Simulation summary

r²SCAN run on hafnium tantalum carbide (HfTa₅C₄) [C2/m] finished: computed energy band gap = 0.0 eV
r2SCAN+U run on CoAlIrO6 [P-31c] finished: d ln μ/d ln V of the magnetic moment μ = 0.12, inverse volume compressibility = 148 GPa
r²SCAN run on intermetallic Mg₃ZnGa₃ [C2/m] finished: atomic volume = 19 A^3/atom
r²SCAN run on KB3H8 [P21/m] finished: atomic volume = 10 A^3/atom; vs measured: volume 10.01 Å³/atom (221 K, diffraction)
r²SCAN run on intermetallic ScNiZn₅ [P4/mmm] finished: density of electronic states at ε_F = 0.48 per eV per atom
r²SCAN run on intermetallic Y₂Cu₃AgAl₄ [P4̄m2] finished: average Bader charge of Y = 1.68 e, average Bader charge of Cu = -2.01 e, average Bader charge of Ag = -1.61 e, average Bader charge of Al = 1.07 e
r²SCAN run on intermetallic Mg₂Pd₆Ag [P4₂/mnm] finished: volume-normalized absorption cross section of a small nanosphere in water (400–700 nm) = 20 μm²/μm³, volume-normalized absorption cross section of a small nanosphere in water (700–1350 nm) = 4.8 μm²/μm³
r2SCAN+rVV10 run on C₂H₂F₃NO [P2₁2₁2₁] finished: computed minimum direct energy gap = 5.36 eV
r2SCAN shifted to the HSE06 gap run on ErPS₄ [I4₁/acd] (remark: 4f levels left out) finished: threshold energy for direct absorption of 1 per micrometer = 3.27 eV, computed E_onset − E_g = 0.08 eV, threshold energy for direct absorption of 10 per micrometer = 4.16 eV, 589 nm absorption coefficient due to k-conserving transitions = 0.00 per μm, η_max of an ideal 0.5 μm thick solar cell (direct transitions only) = 2.2 %
r²SCAN run on intermetallic Pd₂Au₃In₃ [P6̄2m] finished: d_NN(Pd–In) = 2.75 Å, smallest gold–gold separation d_min = 2.83 Å
r²SCAN run on TiTa5C3 [C2/m] finished: electric field gradient V_zz at Ti = 6.38 ×10²¹ V/m², EFG asymmetry parameter η at the Ti site = 0.77, Ti quadrupolar coupling magnitude = 38.1 MHz, highest Ti NQR frequency = 7.66 MHz
r2SCAN shifted to the HSE06 gap run on LiSc2TaN4 [Fmm2] finished: refractive index n along [100] at λ = 589 nm = 3.21, refractive index for 589 nm light polarised parallel to the b-axis = 2.99, RI at 589 nm (along c) = 3.10